First-principles data

In2PdNi [P4/mmm, #123], at the lattice parameters of Mg2PdNi by vdW-DF2 (remark: doubtful: it relaxed to a cell whose proportions differ from the given one's by over 8%; without LO-TO splitting) -> highest optical phonon frequency at Γ 223 cm-1
InAlPAs [Pmm2, #25] by r²SCAN -> ΔE_f -0.52 eV per atom
In5P2Bi3 [I-4m2, #119] by GGA-PBEsol (remark: without LO-TO splitting) -> highest optical phonon frequency at Γ 270 cm-1
Ir2ZnSi [P4/mmm, #123] by r2SCAN-L -> atomic volume 13.6 A^3/atom
As2S3 [C2/m, #12] by r2SCAN+D3(BJ) -> ΔE_f -0.16 eV per atom; vs lab value: As2S3 (P21/c): formation enthalpy = -91.61 kJ/mol (298 K, fluorine bomb calorimetry)
MoB4 [P63/mmc, #194] by GGA-PBEsol -> elastic stiffness coefficient c33 932.5 GPa, elastic stiffness coefficient c44 194.3 GPa, Voigt-Reuss-Hill Poisson ratio ν_VRH 0.196, longitudinal sound velocity v_l (polycrystalline) 10.18 km/s, polycrystalline transverse sound velocity 6.258 km/s, Debye temperature Θ_D from the average sound velocity 1022 K
ZrGe2C3 [Imm2, #44] by GGA-PBEsol (remark: without LO-TO splitting) -> highest optical phonon frequency at Γ 706 cm-1
HfGa2 [Cmcm] by TM -> atomic volume 17.4 A^3/atom; vs lab value: HfGa2 (I41/amd): volume = 17.36 Å³/atom (diffraction)
Ta2WAl9 [Fmmm, #69] by r2SCAN-L -> ΔE_f -0.29 eV per atom
CaAuSi [Pmma, #51] by PET-OMAD-S (machine-learned potential) -> ΔE_f -0.60 eV per atom
Li6AsBi [P-6m2, #187] by GGA-PBEsol -> G_Hill 24.42 GPa, Young's modulus (Voigt–Reuss–Hill average) 57.83 GPa, elastic stiffness coefficient c11 74.04 GPa, elastic stiffness coefficient c12 19.58 GPa, elastic stiffness coefficient c13 1.86 GPa
SnPbGe3Si3 [Pm, #6], ε_biax = -1.6% in the (001) plane by r²SCAN -> E_strain 6.252 meV per atom, mean in-plane stress σ_∥ (positive = tensile) -2.581 GPa
YSi2TaO8 [I-4m2] by MS0 -> atomic volume 11.0 A^3/atom
CoNi3Si8 [Pm-3m, #221], -2.25% uniaxial strain parallel to [110] by LDA -> atomic volume 12.5 A^3/atom
Ca4Cd4SiGe3 [I4mm, #107] by r²SCAN -> max. Γ phonon freq. (computed cell) 232.7 cm-1, mixing energy relative to CaCdGe and CaCdSi in the P4/nmm structure 0.097 meV per atom
W4Nb3Mo [Cm, #8], ε_biax = +1.5% in the (001) plane by r²SCAN -> lattice parameter a 5.634 Å, lattice parameter b 9.195 Å, unit-cell parameter c 5.504 Å, volumetric mass density 13.74 g/cm^3, average nearest-neighbor distance ⟨d_NN⟩ 2.733 Å, shortest W nearest-neighbour distance 2.729 Å
Ba3HfTiSnO9 [P3m1, #156] by r²SCAN -> max. Γ phonon freq. (computed cell) 782.8 cm-1, mixing energy relative to Ba3HfSn2O9 and Ba3HfTi2O9 in the P-3m1 structure -1.105 meV per atom
CrB-type NbB by r²SCAN -> atomic volume 11.4 A^3/atom; vs lab value: volume = 11.39 Å³/atom (diffraction)
Ta2W4Mo [R-3m, #166], +1.6% uniaxial strain parallel to [0001] by rev-vdW-DF2 -> atomic volume 16.5 A^3/atom
SnSiGe2 [P3m1, #156], ε_biax = +1% in the (0001) plane by HSE06 -> electronic DOS in a window of about ±0.2 eV centered on the Fermi energy 0.016 states/eV per atom
NaLi2MoF6 [R-3], +3% uniaxial strain along [0001], other dimensions held by r²SCAN -> maximum site-projected spin moment 2.007 μ_B, E_strain 3.759 meV per atom, tension-positive uniaxial stress 3.348 GPa
Sc3SnO [Pm-3m, #221], at the lattice parameters of La3SnO by AM05 -> electronic DOS in a window of about ±0.2 eV centered on the Fermi energy 1.632 states/eV per atom
Sn7Se5Te2 [R-3m, #166] by PET-MAD-S 1.6 (machine-learned potential) -> elastic stiffness coefficient c44 36.88 GPa, Voigt-Reuss-Hill Poisson ratio ν_VRH 0.277, longitudinal sound velocity v_l (polycrystalline) 3.549 km/s, polycrystalline transverse sound velocity 1.971 km/s, Debye temperature Θ_D from the average sound velocity 213.2 K
Ga2PSb [Pmn21] by GGA-PBEsol -> atomic volume 23.9 A^3/atom
Na3Li3TePo2 [Imm2, #44] by GGA-PBEsol (remark: doubtful) -> direction-averaged hole mass m_h (harmonic mean) 0.504 mₑ
MnV2S6 [C2/m, #12] by r2SCAN+D3(BJ) (remark: doubtful) -> atomic volume 18.1 A^3/atom
LiNbO3-type LiTaO3 by HISS -> calculated energy band gap 6.26 eV; vs lab value: optical gap = 4.7 eV (near-stoichiometric ferroelectric LiTaO3, UV-visible-NIR absorption)
PtNiSe4 [C2/m, #12] by LDA -> atomic volume 18.1 A^3/atom
double perovskite Ba2ScNbO6 by GGA-PBEsol (remark: without LO-TO splitting) -> highest optical phonon frequency at Γ 792 cm-1
Ta2W3Nb2 [R-3m] by r2SCAN+SOC -> atomic volume 16.9 A^3/atom
YScZnAg [P4mm, #99] by TPSS (remark: doubtful: it includes the strain energy of another functional's geometry) -> ΔE_f -0.32 eV per atom
Sr2PdAuN [P4/mmm] by HSE06 -> lowest zone-center optical phonon frequency (negative if imaginary) -151.2 cm-1